According to vdW-DF-C09, BaTiP2S8 (space group P-3) (+1.5% biaxial strain in the (0001) plane) has a ΔE vs. the undeformed cell of 3.095 meV per atom and an average of the two in-plane principal stresses (tension taken as positive) of 1.531 GPa.
According to DFT-r2SCAN, L1₂-ordered Pt3Ag (+2.4% (001) biaxial strain, out-of-plane dimension fixed) (remark: without LO-TO splitting) has a highest phonon wavenumber at q = 0 (without LO–TO splitting) of 178 cm-1.
At the MS-B86bl level, orthorhombic Ni5Al (space group Cmmm) (uniaxial strain ∥ [001]: -3%) shows an electronic DOS in a window of about ±0.2 eV centered on the Fermi energy of 0.728 states/eV per atom, a spin polarization P close to the Fermi level of -45.03 % and a maximum atom-resolved spin moment of 0.474 Bohr magnetons.
According to WC, tetragonal BaTeSe2 (space group P4mm) (remark: doubtful: it includes the strain energy of another functional's geometry) has a ΔEf of -1.05 eV/atom.
According to M08-SO, orthorhombic Li5NCl2 (space group Immm) has a calculated band-gap energy of 5.04 eV.
At the PET-OMat-S+D3(BJ) (machine-learned potential) level, stannite Cu2ZnSiTe4 (space group I-42m) shows a volume of 26.0 Å³ per atom.
At the DFT-HSE06 level, TiGeO4 (space group I41/a) (on the lattice of HfGeO4) shows a calculated band-gap energy of 3.72 eV.
According to DFT-HSE06, MnWO4 (space group P-1) (on the lattice of CuWO4) has a lowest zone-center optical phonon frequency (negative if imaginary) of 90.41 cm-1.
According to DFT-HSE06, cubic CdO (space group Fm-3m) has a volume of 13.0 Å³ per atom. As measured, it has a volume of 12.94 Å³/atom (diffraction).
According to rVV10, PSF3 (space group Pmn21) (at 0.5 GPa) has a lowest zone-center optical phonon frequency (negative if imaginary) of 43.44 cm-1.
At the DFT-r2SCAN level, cubic Au3TaTe4 (space group P-43m) shows a hole effective mass (harmonic mean over directions) of 0.308 m_e.
At the SG4 level, rhombohedral SrPtCuZn (space group R3m) shows a volume of 21.1 Å³ per atom.
According to rev-vdW-DF2, orthorhombic Sc2HfTe4 (space group Cmmm) has a volume of 27.8 Å³ per atom.
At the r2SCAN+D3(BJ)-ATM level, brookite TiO2 (space group Pbca) (shear strain of +4.5% between the [100] and [001] directions) shows a calculated band-gap energy of 2.74 eV. Experiment gives unstrained TiO2 (brookite, Pbca) a band gap of 3.2 eV.
According to DFT-PBEsol, monoclinic MgZn3Ge4O12 (space group C2) has a CBM effective mass of 0.29 m_e.
At the r2SCAN+D4 level, CaO shows a volume of 13.7 Å³ per atom. Experimentally, CaO (Fm-3m) has a volume of 13.94 Å³/atom (298 K, diffraction).
According to rVV10, Sc2H2IBr3 (space group P3m1) has a CBM effective mass of 1.61 m_e.
At the PBEsol+SOC level, trigonal MoVS2Se2 (space group P3m1) (pressure: 2 GPa) shows a total magnetic moment per atom of 0.12 μB/atom.
According to HSE06+D3(BJ), monoclinic As2Se3 (space group C2/m) (uniaxial strain ∥ [100]: +3%) has a lowest zone-center optical phonon frequency (negative if imaginary) of 52.67 cm-1.
At the DFT-PBEsol level, B5N4As (space group I-4) shows an elastic tensor component C13 of 147.5 GPa, an elastic tensor component C33 of 587.5 GPa, an elastic tensor component C44 of 316.3 GPa, a ν (Hill average) of 0.144, an empirically predicted hardness HV of 41.08 GPa and a longitudinal wave velocity of the polycrystalline aggregate of 12.38 km/s.
At the DFT-PBEsol level, tetragonal WGe2 (space group I4/mmm) (remark: without LO-TO splitting) shows a highest phonon wavenumber at q = 0 (without LO–TO splitting) of 273 cm-1.
According to DFT (LDA), rhombohedral In2NP (space group R3m) has a ΔEf of -0.04 eV/atom.
At the DFT-r2SCAN level, monoclinic Sr4Mg2Sb3As (space group Cm) shows a volume of 33.0 Å³ per atom.
At the DFT-PBEsol level, orthorhombic La2AlSi (space group Amm2) shows a bulk modulus B of 57 GPa.
According to DFT-HSE06, trigonal InGaN2 (space group P3m1) (pressure: 6 GPa) has a volume of 13.0 Å³ per atom.
At the HISS+SOC level, trigonal In8P4As3Sb (space group P3m1) shows a volume of 27.2 Å³ per atom.
At the DFT-HSE06 level, triclinic Ge3Se4O2 (space group P1) (+1.2% equibiaxial strain in (010)) shows a calculated band-gap energy of 2.20 eV.
At the DFT-PBEsol level, rhombohedral Sr2AsI (space group R-3m) (uniaxial strain ∥ [1-100]: -1.5%) shows a lowest zone-center optical phonon frequency (negative if imaginary) of 58.46 cm-1.
According to DFT-PBEsol, tetragonal SrCaRu2Ge2 (space group P4mm) has a bulk modulus B of 57 GPa.
According to PET-OMat-S (machine-learned potential), orthorhombic BaCaMo4O8 (space group Amm2) (remark: doubtful: it relaxed to a cell whose proportions differ from the given one's by over 8%; without LO-TO splitting) has a highest phonon wavenumber at q = 0 (without LO–TO splitting) of 583 cm-1.
At the DFT-PBEsol level, orthorhombic Sc2InGaN4 (space group Amm2) (uniaxial strain ∥ [100]: -3.6%) shows a volume of 13.6 Å³ per atom.
At the DFT-r2SCAN level, orthorhombic GaAl3P2As2 (space group Pmm2) (pressure: 6 GPa) shows a lowest zone-center optical phonon frequency (negative if imaginary) of 84.89 cm-1, an average κL at room temperature of 42.54 W/m·K and an average lattice thermal conductivity of the isotopically pure crystal at room temperature of 43.03 W/m·K.